Simulation summary

| Formula | Space group | System | Functional | Remark | Result | expt. |
|---|---|---|---|---|---|---|
| Ba2Rh2Si5Ge | Amm2, #38 | - | DFT (PBEsol) | - | incompressibility 99 GPa | - |
| magnesium orthotitanate | P-3m1, #164 | [1-100], [0001] shear strain component = +3% | r2SCAN meta-GGA | - | total energy per atom referenced to zero strain 1.375 meV atom⁻¹; tangential stress 1.318 GPa | - |
| Ag4SnBi | F-43m, #216 | - | r2SCAN meta-GGA | without LO-TO splitting | ω_max(Γ) 206 cm-1 | - |
| corundum vanadium(III) oxide | - | -3% biaxial strain parallel to (10-10) | r2SCAN meta-GGA | doubtful; without LO-TO splitting | ω_max(Γ) 600 cm-1 | - |
| CdZn4Se4Te | Cm, #8 | - | HSE06 hybrid DFT | - | enthalpy of formation -0.8 eV per atom | - |
| MgPtP | P-6m2, #187 | - | SCAN | - | average DOS within approximately ±0.2 eV of the Fermi level 0.308 states/eV per atom; mean Fermi velocity ⟨v_F⟩ 9.046 10⁵ m/s | - |
| Ta2AuGa | Cmm2, #35 | - | HSEsol+SOC | - | average DOS within approximately ±0.2 eV of the Fermi level 0.350 states/eV per atom; mean Fermi velocity ⟨v_F⟩ 5.317 10⁵ m/s | - |
| Hf2SnS2Se4 | P3m1, #156 | - | r²SCAN+D3(BJ)-ATM | - | volume 25 Å³ per atom | - |
| Pb2Cd2S3Te | R3m, #160 | - | vdW-DF3-opt2 | - | enthalpy of formation -0.5 eV per atom | - |
| Mo2Rh3Ni | P-6m2, #187 | - | PET-OMat-S (machine-learned potential) | - | volume 14 Å³ per atom | - |
| Ag5Au | Pmmm | - | r2SCAN meta-GGA | without LO-TO splitting | ω_max(Γ) 159 cm-1 | - |
| Sc2InAl2N5 | R-3m, #166 | - | DFT (PBEsol) | - | incompressibility 221 GPa | - |
| CrB-type niobium monoboride | - | [001], [010] shear strain component = +1.5% | DFT (PBEsol) | - | computed E_g 0.0 eV | unstrained NbB (Cmcm): band gap = 0 eV (a metal, no gap) |
| Ga2NP | R3m, #160 | (0001) biaxial strain, ε_∥ = +3%, ε_⊥ = 0 | r2SCAN meta-GGA | without LO-TO splitting | ω_max(Γ) 620 cm-1 | - |
| LaSCl | Pnma | - | evGW0@PBEsol | - | computed E_g 3.5 eV | - |
| LaPdPb2Si | I4mm, #107 | - | r2SCAN meta-GGA | - | lowest zone-center optical phonon frequency (negative if imaginary) 56.09 cm-1 | - |
| Bi2O2Se | I4/mmm | - | r2SCAN meta-GGA | - | volume 19 Å³ per atom | volume = 18.49 Å³/atom (diffraction) |
| ZnAl4Sb4S | R3m, #160 | - | WC | - | computed minimum direct band gap 0.388 eV | - |
| ordered Ba0.5Sr0.5Mg2 | Imm2, #44 | - | HISS | - | average DOS within approximately ±0.2 eV of the Fermi level 0.679 states/eV per atom | - |
| NaAgLiSb | P6_3mc, #186 | -0.5% biaxial strain parallel to (0001) | PET-OMat-S (machine-learned potential) | without LO-TO splitting | ω_max(Γ) 323 cm-1 | - |
| BaPb2O3 | Immm, #71 | - | DFT (PBEsol) | - | computed E_g 0.8 eV | - |
| Ca3Sn | Pm-3m, #221 | - | DFT (PBEsol) | - | enthalpy of formation -0.5 eV per atom | - |
| ZnAl2HfO6 | R3, #146 | - | DFT (PBEsol) | - | c13 101.5 GPa; c33 268.0 GPa; c44 83.29 GPa; ν_VRH 0.292; aggregate compressional wave velocity V_P 6.863 km s⁻¹; polycrystalline transverse sound velocity 3.723 km s⁻¹ | - |
| ordered Ge0.5Si0.5C | R3m, #160 | +0.5% [0001] uniaxial strain | PET-OMAD-S (machine-learned potential) | - | volume 12 Å³ per atom | - |
| Mg3STe2 | Imm2 | - | r²SCAN+D3(BJ)+SOC | doubtful | harmonic mean of the directional hole effective masses 0.769 m₀ | - |
| InGa3P2As2 | P3m1 | - | DFT (PBEsol) | - | enthalpy of formation -0.3 eV per atom | - |
| HfSc3Ti4P4 | I4mm | - | DFT (PBEsol) | - | incompressibility 141 GPa | - |
| Ge2SiC | P-4m2, #115 | external pressure of 12 GPa | r2SCAN meta-GGA | - | volume 15 Å³ per atom | - |
| ScNiAs | F-43m, #216 | - | DFT (PBEsol) | - | harmonic mean of the directional hole effective masses 0.307 m₀; arithmetic mean of the Voigt and Reuss shear moduli 74.78 GPa; Hill-averaged Young's modulus 188.2 GPa; c11 222.4 GPa; c12 83.29 GPa | - |
| NaAsSe2 | R3m, #160 | - | PET-OMAD-S (machine-learned potential) | - | enthalpy of formation -0.5 eV per atom | - |
| CsAuTeSe2 | C2/c, #15 | - | r2SCAN meta-GGA | - | volume 35 Å³ per atom | - |
| ZrTiAg | I4mm, #107 | - | DFT (PBEsol) | - | average DOS within approximately ±0.2 eV of the Fermi level 0.738 states/eV per atom; mean Fermi velocity ⟨v_F⟩ 3.185 10⁵ m/s | - |